First-principles data

Compound & Symmetry & System & Method & Magnetization M [Bohr magnetons per atom] & experimental value \\
\hline
orthorhombic Fe$_{5}$PtPdNi & Amm2 & +1% biaxial strain in (001), no Poisson relaxation & r2SCAN meta-GGA & 2.0 & - \\
Mn2NiIn3 & P4/mmm & +2% biaxial strain in the (110) plane & GGA-PBEsol & 1.0 & - \\
tetragonal La$_{2}$CrIr$_{3}$P$_{4}$ & P$\bar{4}$m2 & - & LAK & 0.3 & - \\
monoclinic molybdenum tetrabromide (MoBr$_{4}$) & C2/m & +0.8% axial strain in the [001] direction & HSE06 hybrid DFT & 0.2 & - \\
rhombohedral Fe$_{3}$Sn$_{2}$ & R$\bar{3}$m & +1.5% biaxial strain parallel to (0001) & GGA-PBEsol & 1.2 & unstrained Fe3Sn2 (R-3m): net moment = 1.18 μB/atom (roughly, at 5 K) \\
tetragonal YFeB & P4/nmm & - & vdW-DF-cx & 0.2 & - \\
KLiMnO2 & C2/m & spins alternating (010) planes & HSE06 hybrid DFT & 0.0 & - \\
monoclinic VSn$_{2}$S$_{4}$Se$_{2}$ & C2/m & - & rVV10 & 0.1 & - \\